intermetallic MnFeCoNi [P2/m, No. 10] ((001) plane strained biaxially by -1.5%) was studied in PBE, where its average DOS within approximately ±0.2 eV of the Fermi level equals 1.517 states/eV per atom, its average band velocity magnitude at EF equals 2.228 10⁵ m/s, its spin polarization ratio near the Fermi energy equals 8.73 %, its maximum atom-resolved spin moment equals 1.987 μB, its total energy per atom referenced to zero strain equals 2.823 meV atom⁻¹ and its average in-plane stress (tensile positive) equals -4.667 GPa.
lanthanum gallium aluminum arsenide (La2GaAl2As) [Imm2, No. 44] ((001) plane strained biaxially by +2.4%) was studied in PBE, where its calculated energy gap equals 0.00 eV.
Ge2O6Sn [C2, No. 5] ((001) plane strained biaxially by +2.4%) was studied in r2SCAN, where its average volume per atom equals 15.2 Å^3/atom.
Within PBEsol, CsCl-type BrRb [Pm-3m, No. 221] (+2.25% [110] uniaxial strain) (remark: doubtful) is found to have a hole conductivity effective mass (directional harmonic mean) of 1.103 m₀.
Within HSEsol, PbZrO3 [Pm-3m] (at 20 GPa) is found to have a calculated direct band gap of 3.382 eV.
indium gallium sulfide (InGaS2) [P63mc, No. 186] was studied in PBE+D3(BJ) (remark: doubtful), where its relative permittivity εr (electronic contribution, averaged over directions) equals 6.829.
Within PET-OMat-S (machine-learned potential), GeSi4Sn3 [P2, No. 3] is found to have an average volume per atom of 26.2 Å^3/atom.
Within LDA, Ca2AlTaO6 [I4/m] (at 8 GPa) is found to have a volume strain εV of -3.664 %.
AlGaAs2 [P-4m2] (-1.6% biaxial strain in the (001) plane) was studied in PBEsol, where its lowest zone-centre optic mode frequency (negative when imaginary) equals 55.46 cm-1.
Within LDA, TiZrC2 [P4/mmm] is found to have an average DOS within approximately ±0.2 eV of the Fermi level of 0.159 states/eV per atom.
A two-dimensional crystal of tungsten molybdenum sulfide (WMoS4) (-1% equibiaxial in-plane strain) was studied in PBE, where its E_vac − E_CBM equals 4.00 eV.
Within rigid-ion Morse (force field), orthorhombic tridymite (SiO2) [C2221] (+1.5% uniaxial strain along [100]) is found to have an average volume per atom of 15.5 Å^3/atom. Measurements on unstrained SiO2 (C2221) find a volume of 15.08 Å³/atom (diffraction).
Within PBE, AlAsBSb [P3m1, No. 156] is found to have a lowest zone-centre optic mode frequency (negative when imaginary) of 71.05 cm-1.
Within r2SCAN, Pb2SeSnTe2 [P-3m1, No. 164] is found to have a mass density of 7.460 g/cm³, a ⟨dNN⟩ of 3.145 Å, an a of 4.499 Å, a c-axis length of 11.01 Å and a mean Pb-site bond distance (CN = 6) of 3.183 Å.
Within LDA, Ge2PbC3 [P3m1] is found to have a formation energy of 0.93 eV atom⁻¹.
indium sulfide (InS) [C2/m, No. 12] ((010) plane strained biaxially by +1%) was studied in CHGNet 0.3.0+D3(BJ) (machine-learned potential) (remark: doubtful: it relaxed to a cell whose proportions differ from the given one's by over 8%), where its lowest zone-centre optic mode frequency (negative when imaginary) equals 30.27 cm-1.